Simulation summary

According to r2SCAN+D3(BJ), 2H beta-gallium(II) selenide (at 2 GPa) has a κl,avg (300 K) of 18.35 W/(m·K), a lattice thermal conductivity perpendicular to the c axis at 300 K of 25.55 W/(m·K), a κph ∥ c at 300 K of 3.938 W/(m·K) and an average κL at 300 K (isotopically pure) of 19.41 W/(m·K). In experiments on GaSe (P-6m2) at ambient pressure, the thermal conductivity is 16.2 W/(m K) (single crystal, in the basal plane, 300 K, read from curves of Guseinov & Rasulov 1966) and the thermal conductivity is 2 W/(m K) (single crystal, along c, 300 K, read from curves of Guseinov & Rasulov 1966). In experiments on GaSe (phase not stated) at ambient pressure, the thermal conductivity is 9 W/(m K) (in the basal plane).
At the r2SCAN level, Mg2SeS (space group P-4m2) (2 + 2 superlattice) shows a κl,avg (300 K) of 15.89 W/(m·K), a lattice thermal conductivity perpendicular to the c axis at 300 K of 18.21 W/(m·K), a κph ∥ c at 300 K of 11.24 W/(m·K) and an average κL at 300 K (isotopically pure) of 16.86 W/(m·K).
According to PET-MAD-S 1.6 (machine-learned potential), GaSiP (space group R3m) has a κl,avg (300 K) of 51.29 W/(m·K), a lattice thermal conductivity perpendicular to the c axis at 300 K of 56.57 W/(m·K), a κph ∥ c at 300 K of 40.73 W/(m·K) and an average κL at 300 K (isotopically pure) of 53.39 W/(m·K).
According to PET-MAD-S 1.6+D3(BJ) (machine-learned potential), rhombohedral bismuth(III) telluride has a κl,avg (300 K) of 1.656 W/(m·K), a lattice thermal conductivity perpendicular to the c axis at 300 K of 2.078 W/(m·K), a κph ∥ c at 300 K of 0.810 W/(m·K) and an average κL at 300 K (isotopically pure) of 1.667 W/(m·K). Measurements on Bi2Te3 (R-3m) find a thermal conductivity of 3 W/(m K) (tetradymite, 300 K), a thermal conductivity of 1.45 W/(m K) (single crystal, in the basal plane) and a thermal conductivity of 1.01 W/(m K) (single crystal, along c, lattice part).
At the PET-MAD-S 1.6 (machine-learned potential) level, Al1 B2 N3 (space group I-4m2, no. 119) (at 12 GPa) shows a κl,avg (300 K) of 267.9 W/(m·K), a lattice thermal conductivity perpendicular to the c axis at 300 K of 309.3 W/(m·K) and an average κL at 300 K (isotopically pure) of 289.6 W/(m·K).
At the PBEsol level, BaTe (barium monotelluride) (space group Pm-3m, no. 221) (at 1.5 GPa) shows a κl,avg (300 K) of 2.432 W/(m·K) and an average κL at 300 K (isotopically pure) of 2.447 W/(m·K).
According to PET-MAD-S 1.6 (machine-learned potential), anatase (titania) (-1% biaxial strain in the (100) plane) has a κl,avg (300 K) of 8.464 W/(m·K), a lattice thermal conductivity perpendicular to the c axis at 300 K of 10.12 W/(m·K), a κph ∥ c at 300 K of 5.150 W/(m·K) and an average κL at 300 K (isotopically pure) of 8.487 W/(m·K). Experimentally, TiO2 (I41/amd) has a thermal conductivity of 13.9 W/(m K) (film, 345 nm, in the basal plane, 295 K, beam-offset time-domain thermoreflectance) and a thermal conductivity of 4.3 W/(m K) (film, 345 nm, along c, 295 K, time-domain thermoreflectance). Experimentally, TiO2 (anatase, I41/amd) has a thermal conductivity of 5.7 W/(m K) (300 nm polycrystalline sputtered film, through-thickness, electrical conductivity below 3 S/m, pulsed light heating thermoreflectance).
At the PET-OMat-S (machine-learned potential) level, BaTa2O6 (barium metatantalate) (space group P-31m, no. 162) (+0.8% biaxial strain in the (0001) plane) shows a κl,avg (300 K) of 3.059 W/(m·K), a lattice thermal conductivity perpendicular to the c axis at 300 K of 3.758 W/(m·K), a κph ∥ c at 300 K of 1.660 W/(m·K) and an average κL at 300 K (isotopically pure) of 3.062 W/(m·K).
At the r2SCAN level, SiTeS (space group I212121) shows a κl,avg (300 K) of 4.302 W/(m·K) and an average κL at 300 K (isotopically pure) of 4.405 W/(m·K).
According to PBEsol, Al2S3 (aluminium sulphide) (space group R-3, no. 148) (remark: doubtful: two programs disagree under PBEsol) has a κl,avg (300 K) of 7.076 W/(m·K), a lattice thermal conductivity perpendicular to the c axis at 300 K of 7.779 W/(m·K) and an average κL at 300 K (isotopically pure) of 7.095 W/(m·K).
At the r2SCAN level, rhombohedral germanium monotelluride (+0.5% biaxial strain in the (0001) plane) (remark: doubtful: two programs disagree under PBEsol) shows a κl,avg (300 K) of 3.179 W/(m·K), a lattice thermal conductivity perpendicular to the c axis at 300 K of 3.900 W/(m·K) and an average κL at 300 K (isotopically pure) of 3.268 W/(m·K). In experiments on GeTe (rhombohedral, R3m), the thermal conductivity is 8 W/(m K) (300 K, total, p-type with high carrier concentration). In experiments on unstrained GeTe (R3m), the thermal conductivity is 5.9 W/(m K).
At the PET-MAD-S 1.6 (machine-learned potential) level, Pt1 Si1 Ti1 (space group F-43m, no. 216) (+0.5% biaxial strain in the (001) plane) shows a κl,avg (300 K) of 36.19 W/(m·K), a lattice thermal conductivity perpendicular to the c axis at 300 K of 36.27 W/(m·K), a κph ∥ c at 300 K of 36.02 W/(m·K) and an average κL at 300 K (isotopically pure) of 37.51 W/(m·K).
At the PET-MAD-S 1.6 (machine-learned potential) level, NaCl-type barium monoxide shows a κl,avg (300 K) of 3.324 W/(m·K) and an average κL at 300 K (isotopically pure) of 3.328 W/(m·K). Experiment gives it a thermal conductivity of 3 W/(m K) (ceramic, 298 K).
According to PET-OMat-S (machine-learned potential), InGa2As3 (space group C2221) has a κl,avg (300 K) of 13.18 W/(m·K) and an average κL at 300 K (isotopically pure) of 13.25 W/(m·K).
According to r2SCAN, Rb2Na2STe (space group P4mm) has a κl,avg (300 K) of 1.025 W/(m·K), a lattice thermal conductivity perpendicular to the c axis at 300 K of 1.137 W/(m·K), a κph ∥ c at 300 K of 0.801 W/(m·K) and an average κL at 300 K (isotopically pure) of 1.029 W/(m·K).
At the PET-MAD-S 1.6 (machine-learned potential) level, rutile-type zirconium oxide (space group P42/mnm, no. 136) shows a κl,avg (300 K) of 17.53 W/(m·K), a lattice thermal conductivity perpendicular to the c axis at 300 K of 15.38 W/(m·K), a κph ∥ c at 300 K of 21.84 W/(m·K) and an average κL at 300 K (isotopically pure) of 17.79 W/(m·K). In the lab, ZrO2 (cubic, Fm-3m) shows a thermal conductivity of 2 W/(m K) (ceramic). In the lab, ZrO2 (phase not stated) shows a thermal conductivity of 2 W/(m K) (ceramic, stabilised) and a thermal conductivity of 2 W/(m K) (typical value).
At the PET-OMAD-S+D3(BJ) (machine-learned potential) level, 1T-tin(IV) sulfide shows a κl,avg (300 K) of 9.953 W/(m·K), a lattice thermal conductivity perpendicular to the c axis at 300 K of 13.55 W/(m·K), a κph ∥ c at 300 K of 2.748 W/(m·K) and an average κL at 300 K (isotopically pure) of 10.23 W/(m·K). Experimentally, SnS2 (P-3m1) has a thermal conductivity of 3.45 W/(m K) (nanostructure, 16 nm, in the basal plane, 295 K, microfabricated thermoelectric measurement platform).
According to r2SCAN, Al1 Ir1 Li1 Ta1 (space group F-43m, no. 216) has a κl,avg (300 K) of 38.28 W/(m·K) and an average κL at 300 K (isotopically pure) of 38.60 W/(m·K).
According to PBEsol, hexagonal gallium(III) nitride has a κl,avg (300 K) of 227.3 W/(m·K), a lattice thermal conductivity perpendicular to the c axis at 300 K of 227.3 W/(m·K) and an average κL at 300 K (isotopically pure) of 308.0 W/(m·K). Experiment gives GaN (P63mc) a thermal conductivity of 2 W/(cm K) (300 K) and a thermal conductivity of 215 W/(m K) (wurtzite, in the basal plane, low defect density, natural isotopes).
At the PET-OMat-S (machine-learned potential) level, zincblende beryllium sulphide (space group F-43m, no. 216) shows a κl,avg (300 K) of 166.3 W/(m·K) and an average κL at 300 K (isotopically pure) of 179.8 W/(m·K).
At the PET-OMAD-S (machine-learned potential) level, Mg1 S1 Se2 Zn2 (space group I-4m2, no. 119) (+2% biaxial strain in the (100) plane) shows a κl,avg (300 K) of 11.36 W/(m·K), a lattice thermal conductivity perpendicular to the c axis at 300 K of 13.00 W/(m·K) and an average κL at 300 K (isotopically pure) of 11.82 W/(m·K).
According to PBEsol, β-strontium carbodiimide (remark: doubtful) has a κl,avg (300 K) of 7.373 W/(m·K), a lattice thermal conductivity perpendicular to the c axis at 300 K of 7.101 W/(m·K), a κph ∥ c at 300 K of 7.916 W/(m·K) and an average κL at 300 K (isotopically pure) of 7.393 W/(m·K).
According to PET-OMat-S (machine-learned potential), La1 Rb1 Se2 (space group R-3m, no. 166) has a κl,avg (300 K) of 2.197 W/(m·K), a lattice thermal conductivity perpendicular to the c axis at 300 K of 2.620 W/(m·K), a κph ∥ c at 300 K of 1.350 W/(m·K) and an average κL at 300 K (isotopically pure) of 2.220 W/(m·K).
According to PET-OMAD-S+D3(BJ) (machine-learned potential), Ge1 O4 Ti1 (space group I-4m2, no. 119) (+1.2% biaxial strain in the (001) plane) has a κl,avg (300 K) of 17.86 W/(m·K), a lattice thermal conductivity perpendicular to the c axis at 300 K of 19.82 W/(m·K), a κph ∥ c at 300 K of 13.95 W/(m·K) and an average κL at 300 K (isotopically pure) of 18.12 W/(m·K).